Simulation summary

Q: What does DSH give for C8H4N2 (space group P21/c)?
A: The theoretical minimum direct energy gap is 5.908 eV.

Q: What does PBEsol+DMFT give for CoMnRu2 (space group I4/mmm) (keeping the MnFe2Co lattice)?
A: The maximum dynamically screened moment of a d shell in the paramagnetic state is 0.741 μB, the largest equal-time local magnetic moment of any d shell is 2.110 μB and the quasiparticle mass renormalization is 1.577.

Q: What does TPSS give for SrAgTeCl (space group P4/nmm)?
A: The electron band mass is 0.22 m0.

Task: estimate the LDA result for Bi2ClIS2 (space group P3m1) (remark: doubtful: it includes the strain energy of another functional's geometry).
Answer: E_f -0.75 eV atom⁻¹

Experimentally, unstrained B2Nb3 (P4/mbm) has a band gap of 0 eV (metallic, no gap).
Task: estimate the r²SCAN result for B2Nb3 (space group P4/mbm) (uniaxial [110] strain of +3%, laterally clamped).
Answer: theoretical bandgap energy 0.00 eV

Q: What does GGA-PBEsol give for Cu3Au-type Ni3Pt?
A: The mean atomic volume is 11.7 Å³ per atom.

Task: estimate the PET-OMat-S (machine-learned potential) result for AsCoNi (space group F-43m).
Answer: bulk modulus K 163 GPa

Q: What does vdW-DF2 give for Ag3AuO6 (space group P1)?
A: The mean atomic volume is 14.2 Å³ per atom.

Task: estimate the vdW-DF result for CoNi3Si8 (space group Cmmm) (biaxially strained by +1.5% in the (010) plane).
Answer: electronic DOS in a window of about ±0.4 eV centered on the Fermi energy 0.257 states/eV per atom, E_strain 2.753 meV/atom and mean in-plane normal stress in the tension-positive convention 2.048 GPa

Q: What does r2SCAN+rVV10 give for Mn2Te6Ti (space group C2/m) (shear strain of +1.5% between the [010] and [001] directions)?
A: The magnetic moment per atom is 0.67 μB/atom.

Task: estimate the HSE06+D3(BJ) result for C16H12N8Te2 (space group P-1).
Answer: mean atomic volume 11.0 Å³ per atom

Task: estimate the HSE result for Ga2MgTe4 (space group Ama2) (remark: doubtful: it includes the strain energy of another functional's geometry).
Answer: total energy with respect to the I-42m-ordered phase 7.566 meV/atom

Task: estimate the AM05 result for Ca2Fe2Cu (space group Immm) (remark: not the ground state).
Answer: magnetic moment per atom 0.86 μB/atom

Task: estimate the BEEF-vdW result for Al6Ta (space group C2/m).
Answer: mean atomic volume 16.6 Å³ per atom

As measured, unstrained AuCu (P4/mmm) has a volume of 14.39 Å³/atom (diffraction).
Task: estimate the rev-vdW-DF2 result for L10 AuCu (space group P4/mmm) (+0.8% uniaxial strain along [110]).
Answer: mean atomic volume 14.8 Å³ per atom

Task: estimate the MACE-MPA-0 (machine-learned potential) result for GaIn3P2Sb2 (space group Amm2).
Answer: mean atomic volume 29.7 Å³ per atom